{"formula": "tetragonal lithium tetrathioantimonate", "sg": "I-42m", "case": "Sb-site W, 1 in 8", "xc": "evGW0@r2SCAN", "calculated maximum bandgap in the neighbourhood of the Fermi energy [eV]": 2.669, "calculated occupied-unoccupied gap [eV]": 1.577}
{"formula": "orthorhombic BaO8Cl2", "sg": "Fddd", "xc": "DD-RSH-CAM", "calculated maximum bandgap in the neighbourhood of the Fermi energy [eV]": 11.36, "calculated occupied-unoccupied gap [eV]": 11.36}
{"formula": "CsRbMg2Bi2", "sg": "P4mm", "case": "neutral Bi vacancy (site 2 of 2), 48-atom cell", "xc": "r2SCAN", "remark": "doubtful: the moment doesn't fit the electron count, so bands are partly filled on this k-mesh", "calculated maximum bandgap in the neighbourhood of the Fermi energy [eV]": 0.838, "calculated occupied-unoccupied gap [eV]": 0.000}
{"formula": "Cr2TiO4", "sg": "Fddd", "case": "neutral Cr vacancy, 28-atom cell", "xc": "HSE06", "calculated maximum bandgap in the neighbourhood of the Fermi energy [eV]": 1.945, "calculated occupied-unoccupied gap [eV]": 1.945, "total spin moment per cell [Bohr magnetons]": 2, "largest local spin magnetic moment μ_spin [Bohr magnetons]": 3.198}
{"formula": "triclinic In2CuSe3Cl", "sg": "P1", "xc": "LDA", "calculated maximum bandgap in the neighbourhood of the Fermi energy [eV]": 0.562, "calculated occupied-unoccupied gap [eV]": 0.562}
{"formula": "CdZn2S3", "sg": "P31m", "case": "Se substituting for S (next to 2 Cd and 2 Zn), 1 in 18", "xc": "LDA", "calculated maximum bandgap in the neighbourhood of the Fermi energy [eV]": 1.298, "calculated occupied-unoccupied gap [eV]": 1.298}
{"formula": "fergusonite-type yttrium vanadate", "xc": "r2SCANh", "calculated maximum bandgap in the neighbourhood of the Fermi energy [eV]": 4.012, "calculated occupied-unoccupied gap [eV]": 4.012, "measured": "YVO4 (I41/amd): band gap = 3.7 eV (host lattice of activated phosphor)"}
{"formula": "trigonal Al3GaB2As6", "sg": "P3m1", "xc": "DSH", "calculated maximum bandgap in the neighbourhood of the Fermi energy [eV]": 1.038, "calculated occupied-unoccupied gap [eV]": 1.038}
{"formula": "triclinic BiSb5Se6Te3", "sg": "P1", "case": "neutral Sb vacancy defect (site 1 of 5), 30-atom cell", "xc": "HSE06+D3(BJ)", "calculated maximum bandgap in the neighbourhood of the Fermi energy [eV]": 0.752, "calculated occupied-unoccupied gap [eV]": 0.000}
{"formula": "hexagonal Mg2Ge3O8", "sg": "P6_3mc", "case": "neutral Li interstitial, 26-atom cell", "xc": "HSE06", "calculated maximum bandgap in the neighbourhood of the Fermi energy [eV]": 4.254, "calculated occupied-unoccupied gap [eV]": 0.000}
{"formula": "CdZnO2", "sg": "Cm", "case": "Sn substituting for Cd (site 4 of 4), 1 in 8", "xc": "HSE06", "calculated maximum bandgap in the neighbourhood of the Fermi energy [eV]": 0.686, "calculated occupied-unoccupied gap [eV]": 0.000}
{"formula": "cubic Cu3Y3Sb4", "sg": "I-43d", "case": "Sb-site As, 1 in 16", "xc": "TPSSh", "calculated maximum bandgap in the neighbourhood of the Fermi energy [eV]": 0.739, "calculated occupied-unoccupied gap [eV]": 0.739}
{"formula": "B3 beryllium telluride", "xc": "LDA", "calculated maximum bandgap in the neighbourhood of the Fermi energy [eV]": 1.919, "calculated occupied-unoccupied gap [eV]": 1.919, "measured": "band gap = 2.7 eV (zincblende)"}
{"formula": "Ca2Bi2Se5", "sg": "P-3m1", "case": "As substituting for Se (next to 3 Bi), 20% As", "xc": "r2SCAN+D3(BJ)", "calculated maximum bandgap in the neighbourhood of the Fermi energy [eV]": 0.578, "calculated occupied-unoccupied gap [eV]": 0.000}
{"formula": "trigonal ZrHf4S2Se8", "sg": "P3m1", "case": "Hf-site Ta (site 4 of 4), 1 in 12", "xc": "r2SCAN0", "remark": "doubtful", "calculated maximum bandgap in the neighbourhood of the Fermi energy [eV]": 0.502, "total spin moment per cell [Bohr magnetons]": 0.500, "largest local spin magnetic moment μ_spin [Bohr magnetons]": 0.251}
{"formula": "orthorhombic KRb4F5", "sg": "Immm", "case": "neutral F vacancy defect (site 2 of 3), 30-atom cell", "xc": "HSE06", "calculated maximum bandgap in the neighbourhood of the Fermi energy [eV]": 6.043, "calculated occupied-unoccupied gap [eV]": 0.719, "total spin moment per cell [Bohr magnetons]": 1, "largest local spin magnetic moment μ_spin [Bohr magnetons]": 0.021}
{"formula": "2H-MoTe2", "sg": "P63/mmc", "xc": "optB88-vdW", "calculated maximum bandgap in the neighbourhood of the Fermi energy [eV]": 0.763, "calculated occupied-unoccupied gap [eV]": 0.763, "measured": "band gap = 1.0 eV (2H)"}
{"formula": "tetragonal distrontium stannate", "sg": "P4_2/ncm", "case": "Sn-site Au, 1 in 4", "xc": "PBEsol", "remark": "doubtful: the moment doesn't fit the electron count, so bands are partly filled on this k-mesh", "calculated maximum bandgap in the neighbourhood of the Fermi energy [eV]": 0.688, "calculated occupied-unoccupied gap [eV]": 0.000, "measured": "undoped Sr2SnO4 (Cmce): optical gap = 4.6 eV (roughly, at an unstated temperature, by optical absorption)"}
{"formula": "tetragonal strontium titanium trioxide", "sg": "I4/mcm", "xc": "DD-RSH-CAM", "calculated maximum bandgap in the neighbourhood of the Fermi energy [eV]": 4.232, "calculated occupied-unoccupied gap [eV]": 4.232, "measured": "band gap = 3.25 eV (perovskite, single crystal, 8 K, time-gated photoluminescence)"}
{"formula": "Sc2V2O7", "sg": "C2/m", "case": "Ti substituting for Sc, 1 in 6", "xc": "HSE06", "calculated maximum bandgap in the neighbourhood of the Fermi energy [eV]": 2.004, "calculated occupied-unoccupied gap [eV]": 0.468, "total spin moment per cell [Bohr magnetons]": 7, "largest local spin magnetic moment μ_spin [Bohr magnetons]": 1.228}
{"formula": "SiN2", "sg": "Pa-3", "case": "Pt substituting for Si, 25% Pt", "xc": "HSE06", "calculated maximum bandgap in the neighbourhood of the Fermi energy [eV]": 3.792, "calculated occupied-unoccupied gap [eV]": 3.792}
{"formula": "monoclinic Zr6Si2O15F", "sg": "Cm", "case": "far pair", "xc": "OFR2", "remark": "doubtful: the cells may differ in a second way, such as a distortion that only some of them made, so their differences needn't come from the stated change", "calculated maximum bandgap in the neighbourhood of the Fermi energy [eV]": 3.289, "calculated occupied-unoccupied gap [eV]": 0.240}
{"formula": "rhombohedral Cu3Na2FrP2", "sg": "R-3m", "case": "neutral P vacancy defect, 32-atom cell", "xc": "PBEsol", "calculated maximum bandgap in the neighbourhood of the Fermi energy [eV]": 0.431, "calculated occupied-unoccupied gap [eV]": 0.000}
{"formula": "palmierite-type Nb2Ba3O8", "case": "Nb-site Na, 1 in 4", "xc": "PBEsol", "calculated maximum bandgap in the neighbourhood of the Fermi energy [eV]": 2.235, "calculated occupied-unoccupied gap [eV]": 0.000}
{"formula": "β-dinickel diphosphate", "case": "neutral O vacancy defect (site 2 of 3), 33-atom cell", "xc": "DD-r2SCANH", "remark": "not the ground state", "calculated maximum bandgap in the neighbourhood of the Fermi energy [eV]": 4.575, "calculated occupied-unoccupied gap [eV]": 4.575, "total spin moment per cell [Bohr magnetons]": 12, "largest local spin magnetic moment μ_spin [Bohr magnetons]": 1.810}
{"formula": "monoclinic PtCs2P2", "sg": "C2/c", "case": "P-site As, 1 in 12", "xc": "PBE0", "calculated maximum bandgap in the neighbourhood of the Fermi energy [eV]": 2.127, "calculated occupied-unoccupied gap [eV]": 2.127}
{"formula": "rhombohedral GaLiRb2F6", "sg": "R-3m", "case": "Ga-site Al (site 2 of 2), 1 in 4", "xc": "HISS", "calculated maximum bandgap in the neighbourhood of the Fermi energy [eV]": 10.14, "calculated occupied-unoccupied gap [eV]": 10.14}
{"formula": "tetragonal SnCd3Te4", "sg": "I-42m", "xc": "PBEsol", "calculated maximum bandgap in the neighbourhood of the Fermi energy [eV]": 0.591, "calculated occupied-unoccupied gap [eV]": 0.591}
{"formula": "orthorhombic CuPtPS2", "sg": "Cmc2_1", "xc": "HSE06", "calculated maximum bandgap in the neighbourhood of the Fermi energy [eV]": 0.813, "calculated occupied-unoccupied gap [eV]": 0.813}
{"formula": "rhombohedral RhKO2", "sg": "R-3m", "case": "Rh-site Pt, 1 in 7", "xc": "vdW-DF2", "calculated maximum bandgap in the neighbourhood of the Fermi energy [eV]": 0.883, "calculated occupied-unoccupied gap [eV]": 0.000}
{"formula": "tetragonal germanium", "sg": "P4_32_12", "case": "substitutional Bi (site 1 of 2), 1 in 48", "xc": "GFN1-xTB (tight binding)", "calculated maximum bandgap in the neighbourhood of the Fermi energy [eV]": 0.676, "calculated occupied-unoccupied gap [eV]": 0.000}
{"formula": "M'-gadolinium orthotantalate", "xc": "HISS", "calculated maximum bandgap in the neighbourhood of the Fermi energy [eV]": 6.604, "calculated occupied-unoccupied gap [eV]": 6.604, "largest local spin magnetic moment μ_spin [Bohr magnetons]": 6.936}